crystal  space group  system  method  remark  result  measured
Mg2GeSn3O6  Cm  on the lattice of Mg2CdSn3O6  PBEsol  -  m_h* (harmonic average over directions) 2.586 m0  -
C4H6O2  P21/c  at 1.5 GPa  r2SCAN+D3(BJ)  doubtful: the cell isn't fully relaxed  CBM effective mass 8.12 m0  -
hexagonal Pd2Si  -  +1.5% uniaxial strain along [11-20]  LDA  -  volume per atom 14 Å^3/atom  unstrained Pd2Si (P-62m): volume 13.94 Å³/atom (diffraction)
MnAc2O4  I4/mmm  -  PBEsol  -  density ρ 9.496 g/cc; mean nearest-neighbor separation 2.219 Å; lattice parameter a 3.843 Å; c 13.57 Å; mean distance between the manganese site and the 4 closest atoms 1.921 Å  -
SiTe2  Pa-3  -0.8% uniaxial strain along [111]  HSE06  -  volume per atom 25 Å^3/atom  -
Sr2RhZn  R3m  -  SevenNet-l3i5 (machine-learned potential)  -  G_H 6.79 GPa; E_VRH 17.97 GPa; elastic stiffness coefficient c11 61.07 GPa; elastic stiffness coefficient c12 38.90 GPa; elastic stiffness coefficient c13 3.03 GPa; elastic stiffness coefficient c33 10.10 GPa  -
GeBi2Te4  R3m  R3m order with 30% unlike pairs  rev-vdW-DF2  -  volume per atom 33 Å^3/atom  GeBi2Te4 (R-3m): volume 29.61 Å³/atom (diffraction)
ordered SnS0.5Se1.5  Pmm2  -  rVV10  -  density of states within about 0.4 eV of the Fermi energy 0.218 states/eV per atom  -